DFT results

Formula	Space group	Case	expt.	Method	Remark	Result
MoSeTe	-	2D sheet	-	HSE03	doubtful: the step to a band edge, which was taken from another method's bands, may not hold here	calculated min. direct gap 0.397 eV
NbWTe4	-	sheet, -1.5% biaxial strain in its plane	-	r²SCAN	-	calculated band gap 0.00 eV
lanthanum lutetium oxide (LaLuO₃)	C2/m	-	-	MACE-MPA-0+D3(BJ) (machine-learned potential)	-	Voigt–Reuss–Hill shear modulus 41.66 GPa; Hill Young's modulus E_H 112.9 GPa; Poisson's ratio (Hill) 0.355; speed of sound (longitudinal, polycrystalline) 4.722 km/s; shear sound speed (polycrystalline) 2.238 km/s; Debye temperature Θ_D from the average sound velocity 307.8 K
Nb₃MoS₇Se	P3m1	-	-	GFN1-xTB (tight binding)	doubtful: it relaxed to a cell whose proportions differ from the given one's by over 8%	lowest zone-center optical phonon frequency (negative if imaginary) -34.51 cm^-1
MnS2	Pa-3	-	-	GGA-PBEsol	-	magnetization M 0.33 μB/atom
Nb₂SiC	P4/mmm	-	-	GGA-PBEsol	-	mean atomic volume 13.9 Å3/atom
Ge₃C	P4̄m2	+1% uniaxial strain along [100]	-	PW91	-	DOS within ~0.2 eV of E_F 0.104 states/eV per atom
hexagonal close-packed nickel	-	-	Ni (Fm-3m): ordered moment = 0.6 μB (for Ni, reduced to saturation at 0 K)	LDA	-	DOS within ~0.2 eV of E_F 1.901 states/eV per atom; spin polarization around the Fermi energy -82.93 %; largest on-site spin moment 0.624 Bohr magnetons; total energy with respect to the face-centered cubic phase 24.16 meV/atom